Computed values

crystal	space group	case	method	remark	bulk modulus B_0 [GPa]	expt.
B2AlSb3	Imm2, #44	-	vdW-DF	-	66	-
CuInC2O6	R-3, #148	-	DFT (PBEsol)	-	97	-
rock-salt ScSb	Fm-3m	-	DFT (PBE)	-	66	bulk modulus = 58 GPa
Zr2MoN3	P-3m1, #164	-	PET-MAD-S 1.6 (machine-learned potential)	-	237	-
FePdB2	Imma, #74	-	PET-OMat-S (machine-learned potential)	-	242	-
TaW4GeSi9	I4mm	-	PET-OMAD-S (machine-learned potential)	-	203	-
ordered Ta0.5Nb0.5C	P3m1, #156	-	MACE-MPA-0 (machine-learned potential)	-	304	-
Ba2SnZrO6	P4/mmm, #123	-	rigid-ion Morse (force field)	-	167	-
Te	P4/mmm	-	DFT (PBEsol)	-	60	Te (trigonal, P3121): bulk modulus = 22 GPa
ScInGa2S6	P-3m1	-	SevenNet-l3i5 (machine-learned potential)	-	74	-
LaYAlGaO6	R3, #146	-	SevenNet-0+D3(BJ) (machine-learned potential)	-	164	-
cubic GeTe	-	-	PW91	-	50	GeTe (rhombohedral, R3m): bulk modulus = 38.7 GPa (ceramic, 300 K, derived from ultrasonic sound velocities)
Mg2AsBr	R3m	-	DFT (PBE)	-	21	-
beta-Sn3N4	P63/m	-	PET-MAD-S 1.6 (machine-learned potential)	-	116	Sn3N4 (γ, spinel, Fd-3m): bulk modulus = 149 GPa (equation of state)
NbMoGa10	R-3, #148	-	SevenNet-0 (machine-learned potential)	-	86	-
In2GaN3	P3m1	-	DFT (r2SCAN)	-	152	-
LiPdIn2	Fm-3m	-	PET-OMat-S (machine-learned potential)	-	67	-
rutile GeO2	P42/mnm	on the lattice of VO2	DFT (PBEsol)	-	192	unstrained GeO2 (rutile, P42/mnm): bulk modulus = 258.85 GPa (293 K, adiabatic, Hill average of single-crystal constants, ultrasonic pulse)
hcp Pt	P63/mmc	-	GFN1-xTB (tight binding)	doubtful: it relaxed to a cell whose proportions differ from the given one's by over 8%	152	Pt (Fm-3m): bulk modulus = 280 GPa (isothermal)
Ga3P2As	I-4m2, #119	at the lattice parameters of In3P2As	DFT (PBEsol)	-	21	-
CrPt3Si4	R3	-	PET-OMat-S (machine-learned potential)	-	187	-
GaSb	-	-	optB88-vdW	-	45	bulk modulus = 56 GPa (zincblende)
NbW	Cmmm, #65	-	WC	-	256	-
BaSrFeH6	F-43m, #216	-	SevenNet-0 (machine-learned potential)	-	34	-